Crystal  Symmetry  System  Method  Remark  Result  experiment
dolomite-type BaB$_{2}$SnO$_{6}$  -  -1.5% biaxial strain parallel to (0001)  DFT (PBEsol)  -  ΔE vs. the undeformed cell 3.339 meV/atom; average in-plane stress (σ$_{xx}$ + σ$_{yy}$)/2 (tensile > 0) -2.748 GPa  -
BaBiO$_{2}$Br  I4mm, No. 107  -  DFT (LDA)  -  calculated minimum direct band gap 2.292 eV  -
ScPtCuZn  I$\bar{4}$m2, No. 119  at the lattice parameters of ScPtPdZn  SCAN+rVV10  -  N(E) within ~0.2 eV of E$_{F}$ 0.561 states/eV per atom; mean carrier speed at the Fermi energy 4.560 10⁵ m/s  -
ordered Mg$_{0.5}$Hg$_{1.5}$La  P4/mmm, No. 123  -  hybrid DFT (HSE06)  doubtful: it relaxed to a cell whose proportions differ from the given one's by over 8%  formation energy -0.5 eV per atom  -
Ga$_{2}$Al$_{2}$BP$_{5}$  R3m, No. 160  +0.5% biaxial strain parallel to (10$\bar{1}$0)  DFT (PBEsol)  -  minimum optical phonon frequency ω$_{min}$ at the Γ point (imaginary modes negative) 64.22 1/cm  -
V$_{3}$Mo  Fm$\bar{3}$m, No. 225  -  r²SCAN-L  -  N(E) within ~0.2 eV of E$_{F}$ 1.497 states/eV per atom; mean carrier speed at the Fermi energy 3.968 10⁵ m/s  -
InNbO$_{3}$  P4mm, No. 99  -  DFT (PBEsol)  doubtful: it relaxed to a cell whose proportions differ from the given one's by over 8%  calculated minimum direct band gap 1.446 eV  -
CdSnSe  P3m1  -  DFT (PBEsol)  -  minimum optical phonon frequency ω$_{min}$ at the Γ point (imaginary modes negative) 75.13 1/cm  -
delafossite PtCoO$_{2}$  -  under 15 GPa  HSE12s  -  calculated band gap E$_{g}$ 0.0 eV  PtCoO2 (delafossite 3R, R-3m) at ambient pressure: band gap = 0 eV (metallic, no gap)
ordered Ge$_{0.5}$Sn$_{0.5}$S  C2/m, No. 12  -  DFT (PBEsol)  -  volume 21 Å³/atom  -
NaLaHfSnO$_{6}$  R3, No. 146  -  DFT (r2SCAN)  -  formation energy -2.9 eV per atom  -
MgPtO$_{3}$  Cmcm, No. 63  -  PET-OMAD-S (machine-learned potential)  -  minimum optical phonon frequency ω$_{min}$ at the Γ point (imaginary modes negative) 83.86 1/cm  -
TaWMo$_{2}$P$_{4}$  Amm2, No. 38  -  DFT (r2SCAN)  -  volume 15 Å³/atom  -
NaScGeBr$_{3}$Cl$_{3}$  P1, No. 1  -  DFT (r2SCAN)  -  mass per unit volume 3.201 g/cm3; mean nearest-neighbour distance 2.596 Å; cell parameter a 6.304 Å; cell length b 6.781 Å; cell length c 6.799 Å; average of the 6 shortest interatomic distances from the Na site 2.947 Å  -
TiIrPdCu  F$\bar{4}$3m, No. 216  -  r²SCAN+SOC  -  formation energy -0.5 eV per atom  -
CuPtF$_{6}$  R$\bar{3}$, No. 148  +2% strain applied along the [0001] axis  DFT (r2SCAN)  -  volume 12 Å³/atom  unstrained CuPtF6 (P-1): volume = 12.28 Å³/atom (diffraction)
Ac$_{4}$N$_{2}$SeO$_{2}$  C2/m, No. 12  -  hybrid DFT (HSE06)  -  electron effective mass 0.47 m0  -
NiAsS4  C2/m  -  r²SCAN+rVV10  -  volume 18 Å³/atom  -
Si$_{6}$GeCSn$_{4}$  C2, No. 5  (001) plane strained biaxially by +2.4%, remaining dimensions unchanged  hybrid DFT (HSE06)  -  ΔE vs. the undeformed cell 13.99 meV/atom; average in-plane stress (σ$_{xx}$ + σ$_{yy}$)/2 (tensile > 0) 3.962 GPa  -
SrCu$_{2}$O$_{3}$  Cmmm, No. 65  under 15 GPa  hybrid DFT (HSE06)  -  volume 12 Å³/atom  -
BeHg$_{2}$Zn$_{2}$Te$_{5}$  R3m, No. 160  -  DFT (PBEsol)  doubtful  average lattice thermal conductivity at room temperature 1.943 W m-1 K-1; basal-plane (⊥ c) lattice thermal conductivity at room temperature 2.319 W m-1 K-1; κ$_{L}$ along the c axis at room temperature 1.192 W m-1 K-1; isotopically pure lattice thermal conductivity κ$_{pure}$ at room temperature, averaged over x, y and z 1.976 W m-1 K-1  -
Cu$_{2}$AuZn$_{3}$  P4/mmm, No. 123  at the lattice parameters of Pt$_{2}$AuZn$_{3}$  DFT (LDA)  -  N(E) within ~0.2 eV of E$_{F}$ 0.259 states/eV per atom  -
Cu2AuIn2  P3m1  -  DFT (r2SCAN)  -  formation energy -0.1 eV per atom  -
chalcopyrite silver indium telluride  -  +1.5% strain applied along the [110] axis  DFT (PBEsol)  without LO-TO splitting  highest optical phonon frequency at Γ 163 1/cm  unstrained AgInTe2 (I-42d): highest zone-centre phonon = 168 cm⁻¹ (far-infrared reflectivity)
CuAu-I Ga$_{0.5}$Al$_{0.5}$As  -  -  DFT (PBEsol)  doubtful: two programs disagree under PBEsol  κ$_{L}$ along the c axis at room temperature 35.08 W m-1 K-1  Ga0.5Al0.5As (alloy, F-43m): thermal conductivity = 11 W/(m K) (alloy)
ZrVW$_{2}$  P4/mmm, No. 123  -  DFT (r2SCAN)  -  resistivity–mean free path product in the basal plane 4.980 10⁻¹⁶ Ω m²; ρλ figure of merit for c-axis transport 9.676 10⁻¹⁶ Ω m²  -
CaPtN  P42/mmc  +1.5% biaxial strain in the (110) plane  hybrid DFT (HSE06)  -  minimum optical phonon frequency ω$_{min}$ at the Γ point (imaginary modes negative) 56.95 1/cm  -
MgZrCo  Cmcm, No. 63  under 9 GPa  DFT (r2SCAN)  -  longest Mg–neighbour distance in the first coordination sphere 2.518 Å; volume change -9.208 %  -
CdSnZn$_{2}$Te$_{4}$  C2/m, No. 12  +3% biaxial strain parallel to (010)  r²SCAN+SOC  -  N(E) within ~0.2 eV of E$_{F}$ 0.157 states/eV per atom  -
YSbO$_{2}$F$_{2}$  P$\bar{4}$m2, No. 115  -  DFT (r2SCAN)  doubtful: two programs disagree under PBEsol  imaginary refractive index (193 nm) 0.971  -
sinoite (disilicon dinitride oxide)  -  -  DFT (r2SCAN)  -  formation energy -1.8 eV per atom  formation enthalpy = -888 kJ/mol (powder, 298.15 K, Knudsen-cell mass spectrometry)
MgRuSn  Pmmm  -  DFT (PBEsol)  -  formation energy -0.1 eV per atom  -